First-principles data

## beta′-TaRu
PET-OMat-S (machine-learned potential) results
atomic volume: 16 A^3/atom
experiment: volume = 15.37 Å³/atom (diffraction)

## beryllium cadmium sulfide (BeCd6S7) in R3m, No. 160
HSE06 results
atomic volume: 24 A^3/atom

## sodium actinium iron selenide (NaAc2FeSe6) in Fm-3m, No. 225
r²SCAN results
atomic volume: 25 A^3/atom

## TiWMn4 in P-3m1
HSE06 results
atomic volume: 12 A^3/atom

## Lu2CCl2 in R-3m, -2% uniaxial strain along [1-100]
r2SCAN+D3(BJ) results
atomic volume: 20 A^3/atom

## Sc2TeSe in R3m, No. 160, R3m configuration, 40% heteroatomic pairs
SevenNet-l3i5 (machine-learned potential) results
atomic volume: 23 A^3/atom

## Sr2RuCuZn6 intermetallic in C2/m, No. 12, biaxial ε_∥ = +3%, (001) plane
PET-OMat-S (machine-learned potential) results
atomic volume: 22 A^3/atom

## SrCu2O4 in I41/a
SevenNet-0 (machine-learned potential) results
atomic volume: 12 A^3/atom

## Ti4Si2SnPb in P2/m, No. 10
r²SCAN results
atomic volume: 19 A^3/atom

## Hg5SSeTe3 in R3m, No. 160
r²SCAN results
atomic volume: 32 A^3/atom

## iridium palladium silicide (IrPdSi) in P4/nmm, No. 129
r2SCAN-L results
atomic volume: 14 A^3/atom

## Al6NP4As in P3m1, No. 156, pressurized to 8 GPa
optB86b-vdW results
atomic volume: 18 A^3/atom